Computed values

O8ScTa2Y (space group No. 3), -0.75% (010) biaxial strain | r2SCAN meta-GGA | largest O–ligand distance in the first coordination shell 2.342 angstrom | lattice strain perpendicular to the (010) planes 0.781 %
GeSi (space group No. 166), +2% uniaxial strain parallel to [11-20] | GGA-PBEsol | lowest optical-branch frequency at the BZ center (negative for an imaginary mode) 71.23 cm-1
AuGaSeTe (space group No. 164) | DFT-LDA | D(E) averaged from about 0.2 eV below to about 0.2 eV above EF 0.624 states/eV per atom
CrCuO2 (space group No. 12), (001) biaxial strain, ε∥ = +1%, ε⊥ = 0 | HSE06 hybrid DFT | computed Eg 3.21 eV [measured: unstrained CrCuO2 (R-3m): band gap = 3.2 eV]
Ga8P3As3Sb2 (space group Pm), +1.8% shear strain between [001] and [010] | PBE0@PBE (remark: doubtful: a single step from semilocal orbitals may not be sound here) | computed Eg 1.45 eV
Ge2Si2Sn (space group No. 160), -3.6% (0001) biaxial strain | GGA-PBE (remark: doubtful: this method may have relaxed the cell to another structure than the given one) | D(E) averaged from about 0.2 eV below to about 0.2 eV above EF 0.366 states/eV per atom | energy difference ΔE with respect to the unstrained lattice 25.75 meV atom⁻¹ | half-trace of the in-plane stress tensor (compression negative) -0.723 GPa
Al2SeS (space group P-6m2) | PBE+D3(BJ) | computed Eg 1.20 eV
Co3NiSi4 (space group No. 146) | r2SCAN meta-GGA | D(E) averaged from about 0.2 eV below to about 0.2 eV above EF 0.379 states/eV per atom
Mn2Ni4TlGa (space group R-3m) | GGA-PBEsol | crystallographic density Dx 10.13 g/cm3 | mean nearest-neighbour distance 2.441 angstrom | cell length a 4.122 angstrom | lattice parameter c 20.68 angstrom | average distance from the Tl site to its 14 nearest neighbors 2.772 angstrom
CrMoSb4 (space group No. 3), -3% (010) biaxial strain | GGA-PBE (remark: doubtful) | D(E) averaged from about 0.4 eV below to about 0.4 eV above EF 0.631 states/eV per atom | energy difference ΔE with respect to the unstrained lattice 25.64 meV atom⁻¹
O6PbSrTi2 (space group No. 123) | vdW-DF-cx | average volume per atom 12.1 Å^3/atom
NNb (space group No. 186), at 9 gigapascals | BLYP | D(E) averaged from about 0.2 eV below to about 0.2 eV above EF 0.304 states/eV per atom | average band velocity magnitude at EF 3.165 10⁵ m/s
AlNbO6Ti (space group No. 102) | GGA-PBEsol | formation energy -2.98 eV/atom
Se8SiSn3 (space group No. 12) | PET-MAD-S 1.6 (machine-learned potential) | G_VRH 20.43 GPa | VRH-averaged elastic modulus E 53.41 GPa
BInSb2 (space group No. 156) | PET-OMat-S (machine-learned potential) | bulk modulus 48 GPa
trigonal Se (space group No. 154), -0.75% uniaxial strain parallel to [11-20] | PBE+D3(BJ) | average volume per atom 24.3 Å^3/atom [measured: unstrained Se (P3121): volume = 27.26 Å³/atom (diffraction)]
Fe2Mo2N (space group No. 123) | MACE-MPA-0 (machine-learned potential) | elastic constant C44 76.25 GPa | νH 0.311 | polycrystalline P-wave velocity 6.067 km s⁻¹ | transverse acoustic velocity vT in polycrystalline form 3.180 km s⁻¹ | θD^el 462.6 K
O4TiZr (space group No. 51), (001) biaxial strain, ε∥ = -4.5%, ε⊥ = 0 | AM05 | energy difference ΔE with respect to the unstrained lattice 81.80 meV atom⁻¹ | half-trace of the in-plane stress tensor (compression negative) -25.29 GPa
HfMo2N6Zr3 (space group No. 164), -1% (11-20) biaxial strain | PET-MAD-S 1.6 (machine-learned potential) | average volume per atom 11.5 Å^3/atom
CuO (space group No. 166), cell parameters taken from NiO | GGA-PBEsol | computed Eg 0.00 eV
ilmenite MgO3Sn | SevenNet-l3i5 (machine-learned potential) | average volume per atom 11.7 Å^3/atom
HgMnS2 (space group No. 156), cell parameters taken from HgZnS2 | GGA-PBE | mean nearest-neighbour distance 2.423 angstrom | average distance from the Mn site to its 4 nearest neighbors 2.413 angstrom
GeMgO3 (space group No. 15) | PW91 (remark: doubtful: it includes the strain energy of another functional's geometry) | formation energy -2.14 eV/atom [measured: GeMgO3 (phase not stated): formation enthalpy = -1208.3 kJ/mol (298 K)]
Ga (space group Cmce), +2.4% uniaxial strain along [010] | GGA-PBE | D(E) averaged from about 0.2 eV below to about 0.2 eV above EF 0.204 states/eV per atom